Simulation summary

Compound & Space group & System & Functional & Remark & Result & experimental value \\
\hline
tetragonal NbO$_2$ & I4$_1$/amd, no. 141 & (001)-plane biaxial strain: +3% & r²SCAN & - & electronic density of states near the Fermi level (within about 0.2 eV) 0.310 states/eV per atom; average of the two in-plane principal stresses (tension taken as positive) 17.55 GPa & - \\
B2 TiRu & Pm$\bar{3}$m, no. 221 & uniaxially strained by -0.5% along [111] & PBEsol & - & electronic density of states near the Fermi level (within about 0.2 eV) 0.262 states/eV per atom; mean carrier speed at the Fermi energy 6.913 10⁵ m/s; energy relative to the unstrained structure 0.307 meV per atom; σ (uniaxial, tension positive) -1.228 GPa & - \\
orthorhombic Au$_2$CdSiSe$_2$Te$_2$ & Fmm2, no. 42 & - & MACE-MPA-0 (machine-learned potential) & without LO-TO splitting & top zone-centre optical mode 305 1/cm & - \\
trigonal MgCd$_5$S$_2$Te$_4$ & P3m1, no. 156 & - & PET-OMat-S (machine-learned potential) & - & atomic volume 32.4 Å³/atom & - \\
RbErS2 & R-3m & at 2 GPa & r²SCAN & - & total magnetic moment per atom 0.75 μB per atom & - \\
tetragonal SrWNiAs$_2$ & I$\bar{4}$m2, no. 119 & - & PBEsol & - & atomic volume 19.6 Å³/atom & - \\
cubic WCo$_4$Pt & F$\bar{4}$3m, no. 216 & - & LDA & - & electronic density of states near the Fermi level (within about 0.2 eV) 1.497 states/eV per atom; spin polarisation near the Fermi level -54.04 %; maximum local spin moment 0.586 Bohr magnetons & - \\
orthorhombic InAlS$_2$Se & Cmc2$_1$, no. 36 & +3% equibiaxial strain in (010), other strain components zero & rev-vdW-DF2 & - & orientationally averaged effective hole mass (harmonic average) 0.856 m_e; energy relative to the unstrained structure 15.64 meV per atom; average of the two in-plane principal stresses (tension taken as positive) 3.407 GPa & - \\
rhombohedral Ir$_4$Sb$_4$TeS$_3$ & R3, no. 146 & - & PBEsol & without LO-TO splitting & top zone-centre optical mode 331 1/cm & - \\
Ti4CoAg3 & P4/mmm & - & HSE06 & - & calculated E$_g$ 0.00 eV & - \\
cubic PbSnO$_3$ & Fd$\bar{3}$m, no. 227 & - & HSE06 & - & calculated E$_g$ 0.00 eV & band gap 2.8 eV (powder, UV-vis diffuse reflectance) \\
orthorhombic RbSbH$_6$ & Pmmm, no. 47 & at 2.5 gigapascals & rVV10 & - & atomic volume 14.0 Å³/atom & - \\